We ran DFT-r2SCAN on the yttrium gallium nitride YGa₄N₅ (#166) and found that its direction-averaged hole mass m_h (harmonic mean) is 0.922 mₑ.
We ran MACE-MPA-0 (machine-learned potential) on the sodium indium telluride NaInTe₂ (#140) and found that its ΔH_f is -0.61 eV per atom.
We ran DFT-PBEsol on ordered W₀.₅Mo₀.₅Ge₀.₂₅Si₁.₇₅ (#6) and found that its average DOS within approximately ±0.4 eV of the Fermi level is 0.136 states/eV per atom.
When 24R-SiC (biaxial ε_∥ = -1%, (0001) plane) is calculated with Tersoff (force field), the average volume per atom is 10.2 Å³/atom. When unstrained SiC (24-layer polytype, R3m) is measured, the volume is 10.37 Å³/atom (diffraction).
When Zr3NbC4 (R-3m) is calculated with DFT-PBEsol, the average volume per atom is 12.3 Å³/atom.
When intermetallic Ru₂CoNiAl₄ (#166) (+2.4% axial strain in the [0001] direction) is calculated with DFT-PBE, the a is 4.135 Å, the cell length c is 20.84 Å, the density is 6.905 g/cm3, the average nearest-neighbour interatomic distance is 2.528 Å, the shortest Co–neighbor distance in the first coordination shell is 2.526 Å and the distance from Co to its farthest first-shell neighbor is 2.582 Å.
We ran GW (G₀W₀@PBE) on wurtzite InP (#186) and found that its calculated lowest direct bandgap is 0.953 eV. In experiments on InP (P63mc), the band gap is 1.42 eV (nanostructure, 300 K, photoluminescence).
When ordered In₀.₂₅Ga₀.₂₅Al₀.₅Sb (#6) is calculated with DFT-PBEsol, the average volume per atom is 30.4 Å³/atom.